First-principles data

Compound	Space group	Case	Method	Remark	Result	lab value
wurtzite boron phosphide	-	-	GFN1-xTB (tight binding)	-	elastic constant C33 417.4 GPa; elastic constant C44 114.1 GPa	-
RbNaLi2O2	Pmn21	+1.2% strain applied along the [001] axis	PBE+D4	-	mean electron mass 0.46 m_e	-
HfTi2SiO8	C2/m	-	MACE-MPA-0 (machine-learned potential)	-	bulk modulus 215 GPa	-
HfLiTeSe	R3m	at 8 GPa	DFT-PBEsol	-	density of states within about 0.2 eV of the Fermi level 0.376 states/eV per atom; mean Fermi velocity 5.555 10⁵ m/s	-
tin(II) sulfide	-	2D sheet	DFT-PBE	doubtful: the k-points may have missed a band edge, or a crossing of bands	electron affinity 3.19 eV	-
Li2TaNbS6	R3	-2% biaxial strain in the (0001) plane	DFT-PBE	-	lattice constant a 6.193 Å; lattice constant c 17.18 Å; density 4.191 g/cm³; mean distance to the nearest neighbour 2.360 Å; shortest distance from Nb to its first shell of neighbours 2.324 Å; longest distance from Nb to its first shell of neighbours 2.622 Å	-
Ga3Al2As4Bi	R3m	-	DFT-PBE	-	density 5.042 g/cm³; mean distance to the nearest neighbour 2.513 Å; lattice constant a 4.152 Å; lattice constant c 51.07 Å; mean distance from the Bi site to its 4 nearest neighbours 2.695 Å	-
VW3MoC4N	Cm	-	DFT-r2SCAN	-	volume 10.1 Å³/atom	-
Cd3HgTe4	Cm	ε_biax = -1% in the (010) plane	DFT-PBEsol	-	calculated smallest direct gap 0.225 eV	Cd0.75Hg0.25Te (alloy, F-43m): optical gap = 1.03 eV (film, electrodeposited, annealed at 300 C, optical absorption)
ceria (cerium(IV) oxide)	Fm-3m	+4.5% strain applied along the [111] axis	DFT-PBE	-	volume 13.8 Å³/atom	unstrained CeO2 (Fm-3m): volume = 13.19 Å³/atom (295 K, diffraction)
Ni2SiO4	Fd-3m	-	PET-OMat-S (machine-learned potential)	-	volume 9.6 Å³/atom	volume = 9.30 Å³/atom (296 K, diffraction)
CdZnSSe	Pmm2	-	GW (G0W0 from PBE)	-	calculated band gap 1.63 eV	Cd0.5Zn0.5S0.5Se0.5 (wurtzite, P63mc): band gap = 2.43 eV (film, 300 K, optical transmission)
Cu3In	P-3m1	-	vdW-DF	-	volume 16.3 Å³/atom	-
AlInN2	P-4m2	constrained to the AlGaN2 lattice	DFT-PBE	-	mean electron mass 0.22 m_e	-
In4ScAlN6	P3m1	at 5 GPa	DFT-HSE06	-	calculated band gap 1.84 eV	-
Li2AgPd	Fm-3m	-	DFT (LDA)	-	volume 13.0 Å³/atom	-